DFT results

Within DFT-PBEsol, Cu3In2AlO6 (C2/m, #12) is found to have a mean electron effective mass of 0.53 electron masses.
Within TPSS, a ThPdSn(1 1 0) slab (F-43m, #216) (14.2 Å slab) is found to have an electron affinity of 3.29 eV.
An As-for-S substitution in WS2 (tungsten disulfide) (P63/mmc, #194) (6.25% As doping) was studied in GFN1-xTB (tight binding), where its calculated widest gap near the Fermi level equals 0.832 eV and its calculated gap between filled and empty levels equals 0.000 eV. Experimentally, WS2 (layered van der Waals crystal, P63/mmc) has a band gap of 1.4 eV (300 K, ionic liquid-gated ambipolar transistor transfer curves).
Within DFT-PBEsol, Mg3ZnSi4O12 (C2) is found to have a static dielectric constant of 7.4.
an In3GaP2As2(0 1 0) slab (Cm, #8) (6.2 Å slab) was studied in MS2, where its electron affinity equals 4.70 eV.
a SnPbSTe(11-20) slab (R3m, #160) (8.8 Å slab) was studied in DFT-PBE, where its surface energy equals 0.17 J/m².
Within DFT-PBE, a (11-20)-oriented surface of LaLuO3 (lanthanum lutetium oxide) (P3m1, #156) (7.5 Å slab) is found to have an electron affinity of 1.38 eV.
Hf2WTiC4 (C2/m) was studied in DFT-r2SCAN (remark: doubtful: it includes the strain energy of another functional's geometry), where its formation energy equals -0.84 eV per atom.
Within PBE+D3(BJ), Bi2PCl2I (Pmn21, #31) is found to have a calculated smallest direct gap of 1.075 eV.
an AlBN2(11-20) slab (P3m1, #156) (7.1 Å slab) was studied in DFT-PBE, where its ionization potential equals 4.95 eV.
a Ru2Pt2NiAl5(1 1 0) slab (P4mm, #99) (6.5 Å slab) was studied in DFT-PBEsol, where its calculated band gap equals 0.00 eV.
A N-for-O substitution (6-fold site) in Sr2ZrSnO6 (I4/m, #87) (16.7% N doping) was studied in DFT-r2SCAN (remark: doubtful), where its largest spin moment on one atom equals 0.561 μB.
Within DFT-PBE, a (0001) film of Nb2Mn (about 11 Å thick ({111} on the underlying cubic axes), with Zr for the outermost Nb) is found to have a mean distance to the nearest neighbour of 2.658 Å, a height between the outermost atoms of 10.58 Å and a distance from a replaced site to the nearest atom of the rest of the film of 2.794 Å.
Within optB88-vdW, a 2D sheet of NbSnPtSe5S (remark: doubtful) is found to have a density of states within about 0.4 eV of the Fermi level of 0.336 states/eV per atom.
Within PBE+D3(BJ), a GaBAsSb(11-20) slab (R3m, #160) (7.7 Å slab) (remark: doubtful: it includes the strain energy of another functional's geometry) is found to have a surface energy of 0.93 J/m².
A Co-for-Cu substitution in CuFeSe2 (copper iron selenide) (P4/nmm, #129) (25% Co doping) was studied in DFT (LDA), where its density of states within about 0.4 eV of the Fermi level equals 0.890 states/eV per atom, its spin polarisation near the Fermi level equals -14.60 %, its net spin moment of the cell equals 2.715 μB and its largest spin moment on one atom equals 1.570 μB.
Within rVV10, a 2D sheet of C (carbon) (Fmmm, #69) (2-layer) is found to have a cleavage energy of 0.44 J/m².
Within DFT (LDA), a (10-10)-oriented surface of CoSe (cobalt(II) selenide) (P63/mmc, #194) (12.3 Å slab) is found to have a work function of 5.13 eV.
a TaVO5(0 1 0) slab (P21/m, #11) (3.7 Å slab) was studied in DFT-PBE, where its surface energy equals 0.44 J/m².
Within DFT-PBE, a CsGaS2-mC16(0 0 1) slab (C2/c, #15) (11.0 Å slab) is found to have an ionization potential of 5.24 eV.
A C-for-N substitution (next to 1 In and 3 Sc) in ScInN2 (Pmn21, #31) (substituted fraction x = 1/16) was studied in DFT-PBEsol, where its substitution energy equals 4.36 eV.
The (110) surface of Na2BrCl (P4/mmm) (11.5 Å film) was studied in PET-OMAD-S (machine-learned potential), where its surface energy equals 0.14 J/m².
La substituting for Ca in CaFCl (P63/mmc) (1 in 8) was studied in DFT-r2SCAN, where its lattice constant a equals 3.938 Å.
Hf2MoWO10 (Cm, #8) was studied in DFT-r2SCAN (remark: doubtful: the average over energy may be far from the value at the Fermi level itself, and can even change the other way), where its density of states within about 0.4 eV of the Fermi level equals 0.015 states/eV per atom.